DFT results

formula & space group & functional & volume [Å³ per atom] & measured \\
\hline
PbY & I4$_{1}$/amd, tetragonal & DFT-r2SCAN & 28 & - \\
LiCa2Ir3 & R-3m & DFT-r2SCAN & 18 & - \\
Mo$_{3}$TiZr$_{2}$ & P6$_{3}$/mmc, hexagonal & DFT-PBE & 18 & - \\
Pb$_{6}$Na$_{2}$Te$_{7}$ & Fm-3m, cubic & r2SCAN+rVV10 & 35 & - \\
potassium azide (KN$_{3}$) & P3$_{1}$21, trigonal & PBE0 & 18 & KN3 (I4/mcm): volume 16.62 Å³/atom (diffraction) \\
PdNiCl$_{4}$ & P2$_{1}$/m, monoclinic & r2SCAN+U+rVV10 & 22 & - \\
Lu2CuRuO6 & P21/c & DFT-r2SCAN & 11 & - \\
ThMn2Si2 & I4/mmm & DFT-r2SCAN & 18 & volume 16.97 Å³/atom (diffraction) \\
Ba$_{3}$Li$_{5}$N & P6$_{3}$/mcm, hexagonal & DFT-r2SCAN & 33 & - \\
TaGaF$_{6}$ & P-1, triclinic & DFT-r2SCAN & 13 & - \\
LiAlC$_{2}$O$_{6}$ & R-3, rhombohedral & DFT-r2SCAN & 9 & - \\
Os$_{2}$MgSi & P4/mmm, tetragonal & DFT-PBE & 14 & - \\
Y4CAsS2 & I4/mmm & DFT-r2SCAN & 21 & - \\
Pt$_{3}$LuB & Pm-3m, cubic & DFT-PBE & 16 & - \\
Ga$_{4}$Pt$_{2}$Li & P4/mmm, tetragonal & DFT-r2SCAN & 16 & - \\
MoFeLiRb$_{3}$O$_{8}$ & P3m1, trigonal & r2SCAN+U & 17 & - \\